## LaScSi2O7 (C2, #5)
hybrid DFT (HSE06) results
computed direct gap E_g,dir: 6.623 eV

## ilmenite-type MgSnO3
GW (G₀W₀@PBE) results
computed direct gap E_g,dir: 4.418 eV

## TiSiC2 (P3m1), -1% biaxial strain in the (0001) plane
DFT (r2SCAN) results
computed direct gap E_g,dir: 1.236 eV

## Ba2Sb2O5 (P21/c, #14)
MS2 results
computed direct gap E_g,dir: 1.910 eV

## SiO2 (P6422), -1.2% biaxial strain in the (11-20) plane
DFT (PBE) results
computed direct gap E_g,dir: 7.079 eV
measured: unstrained SiO2 (P42/mnm): optical gap 8.75 eV (single crystal, 290 K, optical absorption threshold)

## Cd2SSe (P3m1, #156), under uniaxial strain of +1.5% in the [11-20] direction
GLLB-SC results
computed direct gap E_g,dir: 1.679 eV

## WSSe (P-3m1, #164), under uniaxial strain of +1.5% in the [11-20] direction
PBE+D3(BJ) results
computed direct gap E_g,dir: 1.631 eV
measured: WSSe (alloy, P63/mmc): optical gap 1.77 eV (1 layer, micro-photoluminescence peak)

## Mo2SSe3 (P-3m1, #164), (0001) plane strained biaxially by +1.5%
r2SCAN+rVV10 results
computed direct gap E_g,dir: 1.327 eV